BaNb4O6 (P4/mmm) | r²SCAN | atomic volume: 13.1 Å^3/atom
spinel Sc2MnSe4 | r²SCAN | atomic volume: 24.6 Å^3/atom
Sr2V0.5Cr0.5O4 (I4/mmm), randomly substituted solid solution | r2SCAN+U | atomic volume: 13.2 Å^3/atom
BiLiO2 (P4/nmm) | r2SCAN+rVV10 | atomic volume: 13.7 Å^3/atom; vs lab value: BiLiO2 (Ibam): volume = 14.51 Å³/atom (diffraction)
3R-TaSe2 | r2SCAN+rVV10 | atomic volume: 22.3 Å^3/atom; vs lab value: TaSe2 (P63/mmc): volume = 21.67 Å³/atom (diffraction)
Sc0.75Fe0.25F3 (R-3c), randomly substituted solid solution | r2SCAN+U | atomic volume: 14.9 Å^3/atom
ZnGe0.5Si0.5N2 (Pna21), randomly substituted solid solution | r²SCAN | atomic volume: 10.8 Å^3/atom
ordered LiTa0.25Nb0.75O3 (R3) | r²SCAN | atomic volume: 10.6 Å^3/atom
Cs2PtN5O15 (P3221) | r²SCAN | atomic volume: 16.0 Å^3/atom
Bi4Rh7S4 (C2/m) | r²SCAN | atomic volume: 19.2 Å^3/atom
Hf3Ge0.5Si1.5 (P4/mbm), randomly substituted solid solution | r²SCAN | atomic volume: 18.1 Å^3/atom
Ba2NF (R-3m) | r²SCAN | atomic volume: 22.9 Å^3/atom